First-principles data

With GGA-PBEsol, we obtain for SrClBr in R-3m a lowest optical phonon at the zone centre (negative if imaginary) of 59.33 cm⁻¹, a mean electronic relative permittivity of 3.222, a long-wavelength refractive index (mean over directions) of 1.795 and a birefringence (extraordinary less ordinary index) of 0.001.
When Cu2ZnSiS4 (Pmn21) is measured, the volume is 18.26 Å³/atom (296 K, diffraction). Calculations on kesterite Cu2ZnSiS4 in I-4 with r2SCAN meta-GGA yield a volume of 18 Å³ per atom.
With DFT-LDA, we obtain for Ga in R-3m (at 2 GPa) a density of states within about 0.4 eV of the Fermi level of 0.259 states/eV per atom.
With PET-OMat-S (machine-learned potential), we obtain for tetragonal ZnCoMn2 in No. 99 (remark: without LO-TO splitting) a highest zone-center phonon frequency of 242 cm⁻¹.
Calculations on cubic RuTiLiP in No. 216 with M08-SO yield a computed band gap of 4.2 eV.
Calculations on cubic AlPtHfLi in No. 216 with GGA-PBEsol yield a bulk modulus of 149 GPa.
With r2SCAN+SOC, we obtain for AgSr2LaSe4 in P2/m a mean electron effective mass of 0.51 electron masses.
Calculations on tetragonal CaBa3 in No. 123 (with the lattice vectors of Ba3Sr) with GGA-PBEsol yield a resistivity times mean free path, ρλ (along c) of 25.35 10⁻¹⁶ Ω m².